DFT results

## Co2FeSi (Fm-3m)
r²SCAN results
density of states within about 0.4 eV of the Fermi level: 0.335 states/eV per atom
spin polarisation near the Fermi level: -14.93 %
largest spin moment on one atom: 3.090 μB
measured: ordered moment 2.6 μB (L2_1 full Heusler, for Fe, 300 K, XMCD at L2)

## ordered Ta0.5Nb0.5W0.5Mo0.5 (P4mm)
r²SCAN+SOC results
remark: doubtful: it includes the strain energy of another functional's geometry
energy of formation: -0.1 eV per atom

## UMoC2(001) slab (Pnma), 5.5 Å thick film
rVV10 results
calculated band gap: 0.0 eV

## Sc6PtSn2 (P31m), Ga substituting for Sn, 1 in 12
r²SCAN+SOC results
remark: doubtful: it includes the strain energy of another functional's geometry
substitution energy: 0.4 eV

## WTiO4 (I-4m2), N(O) (next to 2 Ti and 1 W), dopant: N, 25%
PBEsol results
density of states within about 0.4 eV of the Fermi level: 0.384 states/eV per atom

## Y5AgSe3S (Cm)
r²SCAN results
density: 5.714 g/cm³
mean distance to the nearest neighbour: 2.834 Å
lattice constant a: 13.65 Å
lattice constant b: 4.006 Å
lattice constant c: 10.09 Å
β of the conventional cell: 120.1 °

## zinc-blende InSb (F-43m), Ta substituting for In, 1 in 16
optB88-vdW results
remark: doubtful: it includes the strain energy of another functional's geometry
substitution energy: 2.4 eV

## BaTlSb (P63mc), (10-10) surface, 8.4 Å film
HISS results
remark: doubtful: it includes the strain energy of another functional's geometry
surface energy: 0.7 J/m²

## ZrTaCo4 (F-43m)
HSE06 results
remark: doubtful: it includes the strain energy of another functional's geometry
energy of formation: 0.1 eV per atom

## ScCuIn (P63/mmc), neutral Sc(i), 36-atom supercell, elemental reference states
r²SCAN+SOC results
remark: doubtful: it includes the strain energy of another functional's geometry
defect formation energy: 1.3 eV

## GaAlAs2 (P-3m1)
r²SCAN results
volume: 19 Å³ per atom

## AgVF6 (C2/m), neutral Va(Ag), 32-atom simulation cell
PBEsol results
net spin moment of the cell: 1 μB
largest spin moment on one atom: 0.252 μB

## Ca2Ag4ZnGa3 (C222), In(Ga) (4-fold site), 1 in every 9 substituted
HSE06 results
density of states within about 0.4 eV of the Fermi level: 0.391 states/eV per atom

## palladium(IV) fluoride, (100)-oriented slab, thickness ~12 Å, Cl replacing the outermost F atoms
HISS results
calculated band gap: 1.9 eV

## Pt2B (P63/mmc)
HSE06 results
density of states within about 0.4 eV of the Fermi level: 0.390 states/eV per atom

## Cd3S2Se (Immm), neutral Vac(S), 30-atom simulation cell
HSE06 results
calculated widest gap near the Fermi level: 0.707 eV
calculated gap between filled and empty levels: 0.000 eV

## tetracobalt nitride (Pm-3m), Ir(Co) (12-fold site), 1 in every 32 substituted
OFR2 results
remark: doubtful: it includes the strain energy of another functional's geometry
substitution energy: 0.3 eV

## Ga2AlN3 (Pm), neutral Al(Ga) (site 3 of 4), 24-atom supercell, elemental reference states
r²SCAN results
defect formation energy: -1.9 eV

## RhPSe(110) slab (P213), 8.2 Å thick film
r²SCAN results
electron affinity: 4.6 eV

## MnAu2Sn6 (Immm)
r²SCAN results
net moment: 0.4 μB per atom

## Pd2NiTe6(10-10) slab (P-31m), 11.9 Å thick film
HSE06 results
remark: doubtful: it includes the strain energy of another functional's geometry
surface energy: 0.5 J/m²

## W2Pt2AgAu (Imma)
r²SCAN results
energy of formation: -0.1 eV per atom

## BaRu2As2, (101)-oriented slab, ~8 Å thick, indexed on the ordered crystal's axes, outermost As replaced by Bi
PBEsol results
density of states within about 0.2 eV of the Fermi level: 0.959 states/eV per atom

## In2ZrI6 (R-3)
r²SCAN results
remark: doubtful
hole mass (harmonic mean over directions): 0.703 m_e

## Pt8Te(001) slab (I4/mmm), 5.9 Å thick film
PBEsol results
surface energy: 1.8 J/m²

## TaAlB (Cmcm), (001) surface, 6.2 Å film
HISS results
density of states within about 0.2 eV of the Fermi level: 0.303 states/eV per atom

## Co3Ni2Si5(110) slab (P4/mmm), 3.9 Å thick film
r²SCAN results
mean distance to the nearest neighbour: 2.347 Å
distance between the film's outermost nuclei: 2.153 Å
shortest distance between two atoms: 2.329 Å

## cubic inverse perovskite Ca3GeO, H(O), 1 in every 7 substituted
BEEF-vdW results
substitution energy: 6.4 eV

## Ca2RhPdSn4 (Amm2), Ag substituting for Rh, 1 in 4
MACE-MPA-0 (machine-learned potential) results
substitution energy: 1.2 eV

## ordered LaPtSb0.5P0.5 (P3m1), neutral Vac(Sb), 24-atom supercell, elemental reference states
PBEsol results
defect formation energy: 2.0 eV

## ordered NbMoS1.5Se2.5 (P3m1), Te(Se) (site 2 of 5), 1 in every 15 substituted
r²SCAN+rVV10 results
lattice constant a: 3.347 Å
lattice constant c: 25.56 Å
mean distance from the doped site to its 3 nearest neighbours: 2.719 Å
change in volume per atom: 0.997 %

## MnSb4Se7 (C2/m), neutral Cu(i), 36-atom supercell, elemental reference states
BEEF-vdW results
remark: not the ground state; doubtful: it includes the strain energy of another functional's geometry
defect formation energy: 0.9 eV